| Formula | Space group | Method | Volume [Å³ per atom] | lab value |
|---|---|---|---|---|
| Hf<sub>6</sub>BP<sub>2</sub> | P-62m, no. 189 | r²SCAN | 17 | - |
| Sn<sub>3</sub>BrF<sub>5</sub> | P2<sub>1</sub>/c, no. 14 | r²SCAN | 20 | volume = 19.13 Å³/atom (diffraction) |
| Rb<sub>3</sub>HoAc<sub>2</sub>Te<sub>6</sub> | C2/m, no. 12 | r²SCAN+rVV10 | 41 | - |
| ZnNiRhO4 | Imma | r²SCAN+U | 11 | - |
| C<sub>14</sub>H<sub>13</sub>NO<sub>6</sub>Zn | P-1, no. 2 | r²SCAN+rVV10 | 9 | - |
| MnCu<sub>2</sub>Au<sub>5</sub> | Pbam, no. 55 | r²SCAN | 16 | - |
| ZrPdCuSi<sub>2</sub> | I-4m2, no. 119 | r²SCAN | 15 | - |
| Fe<sub>3</sub>C | R-3c, no. 167 | r²SCAN | 10 | Fe3C (Pnma): volume = 9.70 Å³/atom (300 K, diffraction) |
| La<sub>6</sub>C<sub>2</sub>O<sub>3</sub>N | C2/m, no. 12 | r²SCAN | 19 | - |
| BaMgGeSe<sub>4</sub> | P2<sub>1</sub>/m, no. 11 | r²SCAN+rVV10 | 27 | - |
| Ra<sub>3</sub>Am<sub>2</sub>MoO<sub>9</sub> | P-3m1, no. 164 | r²SCAN | 17 | - |
| La<sub>2</sub>RhGa<sub>12</sub> | P4/nbm, no. 125 | r²SCAN | 19 | - |
| K<sub>3</sub>CaNp<sub>2</sub>O<sub>9</sub> | P3m1, no. 156 | r²SCAN+U | 16 | - |
| HfFeIrSn | F-43m, no. 216 | r²SCAN | 16 | - |
| La<sub>4</sub>MgFe | F-43m, no. 216 | r²SCAN | 31 | - |
| TiNbAuZn | Pmmm, no. 47 | r²SCAN | 16 | - |
| Sr<sub>2</sub>PtGa<sub>2</sub> | C2/m, no. 12 | r²SCAN | 27 | - |
| Sr<sub>3</sub>LaFe<sub>2</sub>O<sub>8</sub> | Amm2, no. 38 | r²SCAN+U | 13 | - |
| RbAgMg2Br6 | C2/c | r²SCAN+rVV10 | 33 | - |
| W<sub>2</sub>Ir<sub>3</sub>Ga | P4/mmm, no. 123 | r²SCAN | 15 | - |
| triclinic NaIn2TiI6 | P1 | r²SCAN+U+rVV10 | 38 | - |
| La<sub>2</sub>Y<sub>2</sub>Ge<sub>2</sub>O | I4/mmm, no. 139 | r²SCAN | 25 | - |
| Ti<sub>4</sub>CoCu | P4/mmm, no. 123 | r²SCAN | 15 | - |
| SrLaPdAg | Amm2 | r²SCAN | 28 | - |